First-principles data

compound & symmetry & system & theory & computed band gap [eV] & observed \\
\hline
defect chalcopyrite CdAl2S4 & I-4 & -1.2% biaxial strain in the (110) plane & r²SCAN & 3.39 & unstrained CdAl2S4 (I-4): band gap = 3.82 eV (single crystal, 295 K, transmittance and reflectance) \\
tetragonal Mo2B & I4/mcm, tetragonal & - & r²SCAN & 0.00 & band gap = 0 eV (a metal, no gap) \\
VTiCN & P4/mmm & +1% uniaxial strain along [001] & PBE & 0.00 & - \\
rhombohedral CaAl2ZrO6 & R32, rhombohedral & at 4.5 GPa & PBE & 3.76 & - \\